Ag4 Mg2 Sr1 (1 0 0) (space group I4/mmm), d_slab = 10.7 Å | DFT-HSE06 | calculated band gap: 0.00 eV
P1 Sc1 Se1 Zr1 (space group R3m) | HISS | calculated band gap: 0.00 eV
Hf3 Pd1 Ru2, (101)-oriented film, t_film ≈ 12 Å, surface ∥ parent {310}_cubic, outermost Ru → Co | HSE12s | calculated band gap: 0.00 eV
calcium fluorotitanate, (001)-oriented film, ~8 Å thick, outermost F replaced by Br | DFT-HSE06 | calculated band gap: 4.05 eV
Co2 Cr1 Ir1 (0 0 1) (space group Cmcm), d_slab = 4.0 Å | HSE03 | calculated band gap: 0.00 eV
Co1 Fe1 Mn2 (11-20) (space group R3m), d_slab = 4.9 Å | HSEsol | calculated band gap: 0.00 eV
Al3 Pt1 Si2 Y3 (space group P-62m) | DFT-HSE06 | calculated band gap: 0.00 eV
Ag4 Hg2 O1 S1 Sn2 Te6 (space group Cm) | DFT-HSE06 | calculated band gap: 0.63 eV
hexagonal magnesium diboride | LAK | calculated band gap: 0.00 eV; vs experiment: band gap = 0 eV (a metal, no gap)
Ag1 Pd1 Sr2, (110)-oriented film, thickness t ≈ 13 Å | DFT-HSE06 | calculated band gap: 0.00 eV
Bi1 Sb3 Te6 (1 0 0) (space group Imm2), d_slab = 4.3 Å | HISS | calculated band gap: 0.00 eV; vs experiment: bulk Bi1 Sb3 Te6 (alloy, R-3m): band gap = 0.17 eV (FTIR absorption edge)
S3 Ti2 V1 (space group P6322) | DFT-PBEsol | calculated band gap: 0.00 eV
O10 Sn2 Ti1 Zn2 Zr1 (space group Cm) | r²SCANh | calculated band gap: 4.07 eV
B2 ScPt (space group Pm-3m), (110) surface, 11.5 Å film | DFT-HSE06 | calculated band gap: 0.00 eV; vs experiment: bulk ScPt (CsCl type, Pm-3m): band gap = 0 eV (a metal, no gap)
Hf1 N2 Sc1 (1 1 0) (space group P4/mmm), d_slab = 4.5 Å | DFT-PBEsol | calculated band gap: 0.00 eV
Bi1 Cu1 Mn1 Se3 (0 1 0) (space group P21/m), d_slab = 5.9 Å | HISS (remark: not the ground state) | calculated band gap: 0.64 eV
Ni1 Ru2 (0 0 1) (space group Cmcm), d_slab = 4.2 Å | DFT-r2SCAN | calculated band gap: 0.00 eV
Ge2 Sc1 Y2 (1 0 0) (space group P4/mbm), d_slab = 7.3 Å | DFT-PBEsol | calculated band gap: 0.00 eV
TaPt2Se3Te3 (space group Cm), (010) surface, 5.8 Å film | SOGGA | calculated band gap: 0.00 eV
Au1 Ga1 Zn2 (1 1 0) (space group P4/mmm), d_slab = 9.8 Å | DFT-HSE06 | calculated band gap: 0.00 eV
4H-cadmium dibromide, two-dimensional structure, thickness of 2 layers | GW (G₀W₀@r²SCAN) | calculated band gap: 5.46 eV; vs experiment: bulk CdBr2 (R-3m): band gap = 4.47 eV
LuTaO4 (space group C2/m), (001) surface, 13.4 Å film | DFT-HSE06 | calculated band gap: 5.06 eV
In1 Rh5 Ta4 (1 1 0) (space group P4/mmm), d_slab = 8.1 Å | HSE12s | calculated band gap: 0.00 eV
Ga1 Hf1 Pd1 Ru1 (space group I-4m2) | HSEsol | calculated band gap: 0.00 eV
Sc5HfZn6, (010) film, about 14 Å thick ({110} on the underlying cubic axes), with Lu for the outermost Sc | DFT-PBEsol | calculated band gap: 0.00 eV
F4 Mg1 Mn1 (1 1 0) (space group C2/c), d_slab = 9.2 Å | HISS | calculated band gap: 6.24 eV
Ag1 Lu1 Te2 (space group P-3m1) | DFT-HSE06 | calculated band gap: 1.36 eV
In2 Mg1 (0 1 0) (space group Cm), d_slab = 10.0 Å | DFT-r2SCAN | calculated band gap: 0.00 eV
Ca2 O3 Sr1 (10-10) (space group P-3m1), d_slab = 9.0 Å | DFT (LDA) | calculated band gap: 0.65 eV
lanthanum diselenide (0 0 1) (space group P21/c), d_slab = 16.8 Å | DFT-HSE06 | calculated band gap: 1.60 eV; vs experiment: LaSe2 (P21/c): band gap = 1.06 eV (film, optical transmission)
zinc monoselenide (space group C222) | mBJ | calculated band gap: 2.01 eV; vs experiment: ZnSe (zincblende, F-43m): band gap = 2.67 eV
In1 S6 Sb3 (space group P21/m) | HISS+SOC | calculated band gap: 1.23 eV